Calculated properties

formula; symmetry; system; method; remark; result; expt.
SbGa3Al2N6; P3m1; -; LDA; -; average DOS within approximately ±0.4 eV of the Fermi level 0.215 states/eV per atom; -
Ba3Sr3Pb2S2; P-4m2; -; PBEsol; -; average volume per atom 39.2 Å^3/atom; -
Sn2GeSiO8; Pmmm; -1.6% uniaxial strain along [100]; PBE; -; "cell parameter a 2.983 Å; cell length b 6.575 Å; cell length c 6.604 Å; mass density 5.975 g/cc; mean NN distance 1.939 Å; min. Si–1NN distance 1.876 Å"; -
Cs2SrV4O12; P4/mmm; -; PBEsol; -; ε_s 8.1; -
TaMoN2; P-6m2; -; LDA; -; "average DOS within approximately ±0.2 eV of the Fermi level 0.441 states/eV per atom; avg. Fermi velocity v_F 4.898 10⁵ m/s"; -
NaLaRu2O6; P4/mmm; -; SevenNet-l3i5 (machine-learned potential); -; formation energy -1.65 eV atom⁻¹; -
B2 AuCd; Pm-3m; +2.4% biaxial strain in the (001) plane, other dimensions held; PET-MAD-S 1.6 (machine-learned potential); -; lowest zone-center optical phonon frequency (negative if imaginary) 91.94 cm-1; -
monoclinic InSe; C2/m; -; LDA; -; lowest zone-center optical phonon frequency (negative if imaginary) 48.07 cm-1; -
Ti9Nb; P-6m2; uniaxial ε_[0001] = +3%, ε_⊥ = 0; r2SCAN; -; "average DOS within approximately ±0.2 eV of the Fermi level 1.107 states/eV per atom; strain energy 7.991 meV/atom; stress along the uniaxial loading direction (positive for tension) 5.626 GPa"; -
Ge3Sn; P-6m2; -; LDA; -; "mass density 6.995 g/cc; mean NN distance 2.906 Å; cell parameter a 3.106 Å; cell length c 9.564 Å; average distance from the Ge site to its 12 nearest neighbors 3.023 Å"; -
GeSc2S2Te2; R3m; -; LDA; -; average volume per atom 24.5 Å^3/atom; -
MnPtNi; P3m1; -; PBEsol; not the ground state; formation energy 0.00 eV atom⁻¹; -
Li2NiMn3O8; R-3m; biaxially strained by +0.5% in the (0001) plane; HSE06; not the ground state; maximum site-projected spin moment 2.706 μB; unstrained LiNi0.5Mn1.5O4 (cation-ordered cubic spinel, P4332): ordered moment = 2.8 μB (for Mn, 5 K, neutron powder diffraction)
Zr10AlCd6Sn; P-31m; -; vdW-DF-cx; -; average volume per atom 21.3 Å^3/atom; -
KLiHfN2; P-4m2; -; PET-OMat-S (machine-learned potential); -; "elastic modulus C44 6.59 GPa; ν (Hill average) 0.319"; -
BiSbSeTe2; -; two-dimensional crystal; r2SCAN; -; computed VBM–CBM gap 0.91 eV; -